Computed values

Experimentally, SnS (Pnma) has a volume of 24.54 Å³/atom (diffraction). Within r²SCAN+rVV10, SnS (tin monosulfide) (Pmn2_1, No. 31) is found to have a volume per atom of 26.6 Å^3/atom.
Within rev-vdW-DF2, TlIrBr6 (R-3m, No. 166) is found to have a volume per atom of 35.3 Å^3/atom.
K3NbSe4 (Pnma, No. 62) was studied in r²SCAN+rVV10, where its volume per atom equals 31.9 Å^3/atom.
Within r²SCAN, Ti2MnB2 (P4/mbm, No. 127) is found to have a volume per atom of 10.3 Å^3/atom.